DFT results

compound  space group  case  theory  remark  result  experiment
Al2InN3  Cc  -2.25% biaxial strain in the (001) plane  DFT-PBEsol  -  largest In–ligand distance in the first coordination shell 2.138 Å; ε⊥ (normal to the (001) plane) 1.449 %  -
W2Se3S  -  sheet, +1% uniaxial strain along a shortest lattice vector  HSE06@PBE  -  electron affinity χ 3.36 eV  -
Bi4Se3Te3  Cm  -  SevenNet-0 (machine-learned potential)  doubtful: it includes the strain energy of another functional's geometry  E_form -0.25 eV atom⁻¹  -
TiSiO4 (titanium orthosilicate)  P321  -  DFT (LDA)  -  mean atomic volume 17.0 A^3/atom  -
CdCuO2  R3m  -  DFT-PBE  -  magnetization M 0.12 μB per atom  -
MoSTe  -  sheet, +1% uniaxial strain along a shortest lattice vector  DFT-PBE  doubtful  harmonic mean of the directional hole effective masses 3.990 m0  -
SnGeO4  Cmmm  +1.6% uniaxial strain along [100]  PET-MAD-S 1.6+D3(BJ) (machine-learned potential)  without LO-TO splitting  top zone-centre optical mode 799 cm^-1  -
Zr2HfSiO8  I-4  -  MACE-MPA-0+D3(BJ) (machine-learned potential)  -  elastic constant C44 4.93 GPa; ν (Hill average) 0.429  -
SrCoNO2  P4/mmm  -  DFT-PBEsol  -  mean atomic volume 10.9 A^3/atom  -
ZrHf2Se6  P-3m1  +1.6% biaxial strain in the (0001) plane, other dimensions held  PBE+D3(BJ)  -  average nearest-neighbor distance 2.686 Å; min. Zr–1NN distance 2.695 Å; largest Zr–ligand distance in the first coordination shell 2.695 Å  -
BaSiO2S  P4/mmm  at 10 GPa  DFT-PBE  -  lattice parameter along the a axis 3.923 Å; lattice parameter c 4.410 Å; density ρ 5.616 g/cm^3; average nearest-neighbor distance 2.172 Å; Si-site bond length averaged over the 4 nearest neighbours 1.961 Å  -
Cd2SeTe  R3m  -2.4% biaxial strain in the (0001) plane  SevenNet-0 (machine-learned potential)  -  mean atomic volume 32.3 A^3/atom  -
NiCuAl6  P-6m2  -  DFT (LDA)  -  E_form -0.12 eV atom⁻¹  -
BiAgO2  R-3m  +0.5% biaxial strain in the (0001) plane  DFT-PBE  -  lowest zone-centre optic mode frequency (negative when imaginary) 31.80 cm^-1; one-third of the trace of the high-frequency dielectric tensor 6.420; mean long-wavelength refractive index 2.534  -
NiIrGe2  Pmn21  +3% biaxial strain in the (001) plane  PET-OMAD-S (machine-learned potential)  -  E(ε) − E(0) 16.65 meV atom⁻¹; half-trace of the in-plane stress tensor (compression negative) 6.014 GPa  -
Sn2PbBaO6  P4/mmm  -1.6% uniaxial strain along [110]  HSE06@PBE  -  computed Eg 2.94 eV  -
FeZr2  I4/mcm  +1.5% uniaxial strain along [100], other dimensions held  DFT-r2SCAN  -  average nearest-neighbor distance 2.700 Å; min. Zr–1NN distance 2.700 Å; largest Zr–ligand distance in the first coordination shell 2.725 Å  -
CuLiO  I4/mmm  -  SevenNet-l3i5 (machine-learned potential)  -  mean atomic volume 11.7 A^3/atom  volume = 11.50 Å³/atom (diffraction)
6H-carborundum  P63mc  started as P63mc (form 2)  HSE06@PBE  -  computed Eg 2.93 eV  band gap = 2.9 eV (6H, 298 K)
Al2BiScO6  R3  -  DFT-PBE  without LO-TO splitting  top zone-centre optical mode 693 cm^-1  -
Hf3NbO8  Pm-3m  +3% biaxial strain in the (001) plane, other dimensions held  DFT-PBEsol  -  E(ε) − E(0) 36.90 meV atom⁻¹; half-trace of the in-plane stress tensor (compression negative) 18.21 GPa  -
α-lithium aluminium oxide  R-3m  -  GW (G0W0@PBEsol)  -  computed direct band gap 9.371 eV  -
CoNbB  P-62m  -  DFT-PBE  doubtful  density of electronic states g(E) within roughly 0.2 eV on either side of the Fermi level 0.865 states/eV per atom; spin polarization near EF 11.93 %; largest atomic spin magnetic moment 0.253 Bohr magnetons  -
SnGeSc2Sb2S8  C222  +4.5% biaxial strain in the (001) plane  HSEsol  -  computed direct band gap 0.390 eV  -